Simulation summary

[PBEsol] SnLa4Mg3 (No. 166): volume = 29.6 Å³/atom
[r²SCAN] NiAgPt2Si4 (No. 6), -1.5% biaxial strain in the (001) plane: volume = 14.6 Å³/atom
[r²SCAN] SnGa5Ba5 (No. 187), +2.4% biaxial strain in the (0001) plane: volume = 32.4 Å³/atom
[PBEsol] Cr2FeS4 (No. 227), -0.5% uniaxial strain along [001]: volume = 16.3 Å³/atom [experiment: unstrained Cr2FeS4 (Fd-3m): volume 17.83 Å³/atom (diffraction)]
[PET-OMAD-S (machine-learned potential)] SnPb4Se3Te2 (No. 107), -2% biaxial strain in the (001) plane: volume = 29.1 Å³/atom
[PBEsol] BiTiF6 (R-3), -0.75% uniaxial strain along [0001]: volume = 16.5 Å³/atom
[PBEsol] GaMn2VO6 (No. 146): volume = 10.0 Å³/atom
[r²SCAN] BaLaFe2O5 (P4/mmm) (remark: doubtful): volume = 13.5 Å³/atom
[PET-MAD-S 1.6+D3(BJ) (machine-learned potential)] KCN (No. 9), at 2 GPa: volume = 19.8 Å³/atom
[vdW-DF-cx] Zr2Nb2CN3 (No. 166): volume = 11.4 Å³/atom
[r²SCAN] KSmS2 (R-3m): volume = 27.4 Å³/atom [experiment: volume 26.78 Å³/atom (293 K, diffraction)]
[PET-OMat-S (machine-learned potential)] In3Te4 (No. 12): volume = 33.4 Å³/atom
[r²SCAN] Co2Gd2B3C (No. 1): volume = 13.3 Å³/atom
[MACE-MPA-0 (machine-learned potential)] PdPtFe6 (No. 8): volume = 13.0 Å³/atom
[PBEsol] Pb2NaYS4 (No. 10): volume = 23.7 Å³/atom
[PBEsol] SrGa2 (P6/mmm): volume = 25.0 Å³/atom
[rVV10] ReLi2Cl6 (No. 162) (remark: not the ground state): volume = 21.5 Å³/atom
[r²SCAN] GeCl2F (No. 139): volume = 24.0 Å³/atom
[PBEsol] GaCu2AuTe4 (No. 25): volume = 26.7 Å³/atom
[r2SCAN+rVV10] PbFBr (No. 12): volume = 26.5 Å³/atom [experiment: PbFBr (P4/nmm): volume 22.10 Å³/atom (diffraction)]
[PBEsol] SbNbO4 (C2/c): volume = 12.7 Å³/atom [experiment: SbNbO4 (Pna21): volume 13.47 Å³/atom (diffraction)]
[r²SCAN] Sc3Ga2Al3P8 (Cmm2): volume = 22.5 Å³/atom
[r²SCAN] BeCd6S3Te4 (No. 160), at 8 GPa: volume = 25.7 Å³/atom
[HSE12s] Ga4Pd2Sc (No. 166), +2% uniaxial strain along [11-20]: volume = 16.9 Å³/atom